First-principles data

## MgO$_{4}$Zn$_{3}$ (Amm2), [010] axis strained uniaxially by -1.2%
r²SCAN+D3(BJ) results
V/N: 12 Å^3/atom

## Pb$_{3}$S$_{4}$Zn (R-3m), under 6 GPa pressure
PET-OMat-S (machine-learned potential) results
V/N: 22 Å^3/atom

## CdS$_{4}$TeZn$_{4}$ (R3m)
PBE+D3 results
V/N: 22 Å^3/atom

## Pb8S3Se5 (Pmm2)
PBEsol results
V/N: 27 Å^3/atom

## beta-Si3N4 (P63/m), +2% biaxial strain in the (0001) plane
PBEsol results
V/N: 11 Å^3/atom
experiment: unstrained Si3N4 (P63/m): volume 10.39 Å³/atom (200 K, diffraction)

## Hf3TiO8 (P2/m), at 1.5 GPa
PBE results
V/N: 12 Å^3/atom

## O$_{6}$Sr$_{2}$TiZr (P4mm)
PBE results
V/N: 14 Å^3/atom

## CdS$_{2}$Zn (P-4m2), [100] axis strained uniaxially by -4.5%
PBE+D3 results
V/N: 22 Å^3/atom